First-principles data

## WAs$_{2}$ (space group #194)
DFT-r2SCAN results
volume: 19.3 Å³/atom

## K4OBrI (space group #107)
SCAN+rVV10 results
volume: 32.0 Å³/atom

## Bi$_{2}$SSe$_{2}$ (space group #166)
rVV10 results
volume: 28.8 Å³/atom

## ScSbO$_{4}$ (space group #65)
DFT-r2SCAN results
volume: 11.9 Å³/atom

## Hf6CuAg5 (space group Cmm2)
PET-MAD-S 1.6 (machine-learned potential) results
volume: 18.9 Å³/atom

## NbCdI4 (space group C2/m)
vdW-DF2 results
remark: doubtful: the cells may be in different spin or electronic states, so their differences needn't come from the stated change
volume: 40.1 Å³/atom

## Si$_{2}$Ge$_{3}$C (space group #8)
DFT-r2SCAN results
volume: 17.4 Å³/atom

## Nb$_{3}$In (space group #123)
DFT (LDA) results
volume: 18.0 Å³/atom
measured: Nb3In (Pm-3n): volume = 18.64 Å³/atom (diffraction)

## LiO (space group #12)
GAM results
volume: 9.3 Å³/atom
measured: LiO (P63/mmc): volume = 8.47 Å³/atom (diffraction)

## Cs2NaAlH6 (space group Fm-3m)
PET-MAD-S 1.6+D3(BJ) (machine-learned potential) results
volume: 15.5 Å³/atom

## BeZn$_{3}$S$_{4}$ (space group #215)
DFT-PBEsol results
volume: 17.8 Å³/atom

## Ga4B3Sb7 (space group R3m)
DFT-PBEsol results
volume: 23.7 Å³/atom

## LiNbS$_{3}$ (space group #38)
DFT-PBEsol results
volume: 22.6 Å³/atom

## Cd$_{5}$HgTe$_{6}$ (space group #157)
SevenNet-l3i5 (machine-learned potential) results
volume: 36.5 Å³/atom

## Cd$_{2}$Zn$_{3}$S$_{4}$Se (space group #160)
Stillinger-Weber (force field) results
volume: 22.3 Å³/atom

## NbPd$_{2}$ (space group #71), at 6 GPa
r2SCAN+SOC results
volume: 15.2 Å³/atom